First-principles data

Calculations on Br₈MnPb₂Sn (space group P2/m, #10) with r2SCAN+U+rVV10 yield a mean atomic volume of 33.0 Å³ per atom.

Calculations on Ca₂CoCu₃Ge₄ (space group P-4m2, #115) with r2SCAN yield a mean atomic volume of 17.1 Å³ per atom.

Calculations on Tl2H2S (space group C2/m) with r2SCAN+rVV10 yield a mean atomic volume of 26.5 Å³ per atom.

Calculations on AsBrCl₂Sr₃ (space group P4/mmm, #123) with r2SCAN+rVV10 yield a mean atomic volume of 32.6 Å³ per atom.

Calculations on MgZr2Rh2 (space group P4/mbm) with r2SCAN yield a mean atomic volume of 18.7 Å³ per atom.

With r2SCAN+rVV10, we obtain for BaCuInSe₃ (space group Cmcm, #63) a mean atomic volume of 24.5 Å³ per atom.

With r2SCAN+U, we obtain for manganese fluosilicate (space group P2₁/c, #14) a mean atomic volume of 12.3 Å³ per atom.

Calculations on Pd₁₅Sb₄Y (space group P4/mmm, #123) with r2SCAN yield a mean atomic volume of 16.4 Å³ per atom.

With r2SCAN+U, we obtain for ZnTiW(PO4)3 (space group R3c) a mean atomic volume of 12.5 Å³ per atom.

With r2SCAN, we obtain for ZrAl2B28 (space group P1) a mean atomic volume of 7.9 Å³ per atom.

Calculations on ScZrRhPd (space group F-43m) with r2SCAN yield a mean atomic volume of 17.7 Å³ per atom.

With r2SCAN, we obtain for CuOSY (space group Pmmn, #59) a mean atomic volume of 17.1 Å³ per atom.

Calculations on AlAs₃O₉ (space group Cc, #9) with r2SCAN yield a mean atomic volume of 13.0 Å³ per atom.

With r2SCAN, we obtain for CdK₂O₄Zn₂ (space group C2/m, #12) a mean atomic volume of 15.1 Å³ per atom.

With r2SCAN+rVV10, we obtain for C₂₄H₂₀CuN₁₄O₆ (space group P-1, #2) a mean atomic volume of 9.6 Å³ per atom.

With r2SCAN+rVV10, we obtain for LiInSn2Br6 (space group R3) a mean atomic volume of 32.4 Å³ per atom.

With r2SCAN, we obtain for Ir₂LaSn₄ (space group Pnma, #62) a mean atomic volume of 21.8 Å³ per atom.

With r2SCAN, we obtain for La₂MgO₁₂Sr₂Ti₃ (space group P2₁/c, #14) a mean atomic volume of 12.1 Å³ per atom.

Calculations on C₁₀H₈Br₂CuN₂ (space group C2/c, #15) with r2SCAN+rVV10 yield a mean atomic volume of 11.3 Å³ per atom. Experimentally, it has a volume of 11.72 Å³/atom (120 K, diffraction).

With r2SCAN, we obtain for Sr2HfTaO6 (space group Fm-3m) a mean atomic volume of 13.5 Å³ per atom.

With r2SCAN, we obtain for CuGeScSe₃ (space group Cmcm, #63) a mean atomic volume of 21.9 Å³ per atom.

With r2SCAN, we obtain for LaYCu (space group I4mm) a mean atomic volume of 27.3 Å³ per atom.

With r2SCAN+rVV10, we obtain for C₇H₁₇Cl₂F₃N₂O₄Pt (space group P-1, #2) a mean atomic volume of 9.5 Å³ per atom.

With r2SCAN, we obtain for B₂La₃N₃Pt₂ (space group I4/mmm, #139) a mean atomic volume of 15.3 Å³ per atom.